First-principles data

Al2 Ni1 Ru1 (P4/mmm, #123), +1.6% uniaxial strain along [001], other dimensions held by DFT (r2SCAN) => electronic DOS in a window of about ±0.2 eV centered on the Fermi energy 0.338 states/eV per atom, avg. Fermi velocity vF 5.394 10⁵ m/s, energy difference ΔE with respect to the unstrained lattice 3.486 meV atom⁻¹, stress along the uniaxial loading direction (positive for tension) 5.277 GPa
ScCl3 (scandium trichloride) (R-3, #148), +1.5% biaxial strain in the (0001) plane by PET-OMat-S+D3(BJ) (machine-learned potential) => energy difference ΔE with respect to the unstrained lattice 2.101 meV atom⁻¹, mean in-plane stress σ∥ (positive = tensile) 0.848 GPa
ordered WSe1.5S0.5 (Cm, #8), +3% biaxial strain in the (100) plane by PBE+D3(BJ) (remark: doubtful) => conduction-band effective mass 0.46 m0
AlN (aluminium nitride) (Fm-3m, #225) by PET-OMAD-S (machine-learned potential) (remark: without LO-TO splitting) => highest-frequency Γ mode without LO–TO splitting 452 cm⁻¹; vs observed: AlN (F-43m): highest zone-centre phonon = 646 cm⁻¹ (film, infrared spectroscopic ellipsometry)
Al1 La1 Mg1 O4 (I4mm, #107) by DFT (PBEsol) => volume per atom 12 Å3/atom
ordered W0.5Mo0.5STe (Cm, #8), +0.75% biaxial strain in the (100) plane by GW (G₀W₀@PBEsol) => computed energy band gap 1.0 eV
Cu1 K1 O6 Se1 (P312, #149), at 12 GPa by hybrid DFT (HSE06) => computed Eg^dir 1.830 eV
Mn3 Sn2 V3 (P-6m2, #187), -0.8% biaxial strain in the (0001) plane by DFT (PBEsol) => ε⊥ (normal to the (0001) plane) 0.723 %
SnSSe, sheet, +1.5% biaxial strain in its plane by HSE06@PBE (remark: doubtful) => electron affinity (EA) 5.0 eV
N3 Sc2 Y1 (I4/mmm, #139), +1.6% biaxial strain in the (001) plane by DFT-LDA => computed energy band gap 0.0 eV
ordered Ba0.5Ca0.5SnO3 (P4/mmm, #123) by SevenNet-0 (machine-learned potential) => polycrystalline shear modulus in the Voigt-Reuss-Hill approximation 72.74 GPa, polycrystalline Young's modulus (Hill) 185.6 GPa, c11 251.4 GPa, c12 85.61 GPa, c13 76.85 GPa, c33 257.4 GPa
Nb1 S4 V1 (P2/m, #10) by PET-OMat-S (machine-learned potential) (remark: without LO-TO splitting) => highest-frequency Γ mode without LO–TO splitting 381 cm⁻¹
Al1 Hf4 N3 (P6_3/mmc, #194) by PET-MAD-S 1.6 (machine-learned potential) => polycrystalline shear modulus in the Voigt-Reuss-Hill approximation 120.9 GPa, polycrystalline Young's modulus (Hill) 296.0 GPa, c11 329.5 GPa, c12 94.76 GPa, c13 120.6 GPa, c33 277.6 GPa
ordered Sc0.5Ga0.5N (Fd-3m, #227) by DFT (PBEsol) => lattice parameter a 8.707 Å, theoretical density 5.744 g/cc, mean NN distance 2.162 Å
Al2 Bi1 Ru1 Se6 (R3, #146), at 5 GPa by DFT (PBE) => electronic DOS in a window of about ±0.2 eV centered on the Fermi energy 0.440 states/eV per atom
CdTiH3F3 (Pmmm), -1.2% uniaxial strain along [010] by DFT (PBEsol) => maximum first-shell Cd–neighbour separation r_max 1.887 Å, mean ε_trans 0.064 %
PbZrO3 (P4mm) by PET-MAD-S 1.6 (machine-learned potential) => volume per atom 15 Å3/atom; vs observed: PbZrO3 (Pbam): volume = 14.27 Å³/atom (100 K, diffraction)
FeCo5 (P2/m) by DFT (PBEsol) => magnetic moment 1.7 μB/atom
Ag (metallic silver), +2% uniaxial strain along [001] by revPBE+D3(BJ) => volume per atom 17 Å3/atom; vs observed: unstrained Ag (Fm-3m): volume = 17.06 Å³/atom (diffraction)
double perovskite Ca2TiSiO6 by hybrid DFT (HSE06) => computed energy band gap 4.1 eV
ordered Mg0.25Cd0.5Zn0.25S (P3m1, #156) by mBJ => computed Eg^dir 2.903 eV
cubic diamond (carbon), +3.6% biaxial strain in the (001) plane, other dimensions held by LCBOP (force field) => lowest zone-center optical phonon frequency (negative if imaginary) 781.9 cm⁻¹
Ge1 Hg1 Se1 Te1 (P4/mmm, #123) by DFT (r2SCAN) => electronic DOS in a window of about ±0.2 eV centered on the Fermi energy 0.306 states/eV per atom, avg. Fermi velocity vF 6.258 10⁵ m/s
C1 Ge2 Sn1 Zr2 (I-4m2, #119) by LAK (remark: doubtful) => electronic DOS in a window of about ±0.2 eV centered on the Fermi energy 0.378 states/eV per atom
ordered Ti0.25Zr0.75SeTe (P3m1, #156) by PBE+D3(BJ) => volume per atom 25 Å3/atom
RbGeBr3 (rubidium germanium tribromide) (Pm-3m, #221), on the lattice of RbSnBr3 by DFT (PBE) => mean NN distance 3.183 Å, average distance from the Ge site to its 6 nearest neighbors 2.940 Å
ordered In0.5Al0.5P0.5As0.5 (R3m, #160), +1% biaxial strain in the (10-10) plane by GFN1-xTB (tight binding) => volume per atom 24 Å3/atom
W2Mo2SeS7 (Cm), +1% biaxial strain in the (100) plane by PBE+D3(BJ) => lattice parameter a 24.92 Å, unit-cell parameter b 3.198 Å, lattice parameter c 5.536 Å, theoretical density 6.662 g/cc, mean NN distance 2.420 Å, d_min(W–first shell) 2.406 Å
Bi1 Fe2 O6 Ti1 (R3, #146), -1.5% uniaxial strain along [11-20] by PET-OMat-S (machine-learned potential) => volume per atom 12 Å3/atom
cubic BaCl2 (Fm-3m) by DFT (PBEsol) => computed energy band gap 5.6 eV
As1 Fe1 Re1 (P-62m, #189), at 10 GPa by MACE-MPA-0 (machine-learned potential) => volume per atom 13 Å3/atom
Ta3Nb3Zn4 (Amm2) by DFT (r2SCAN) => volume per atom 16 Å3/atom